First-principles data

| Crystal | Symmetry | Theory | Atomic volume [Å³/atom] | observed |
|---|---|---|---|---|
| SnTi2 | No. 194 | MACE-MPA-0 (machine-learned potential) | 18 | volume = 17.81 Å³/atom (diffraction) |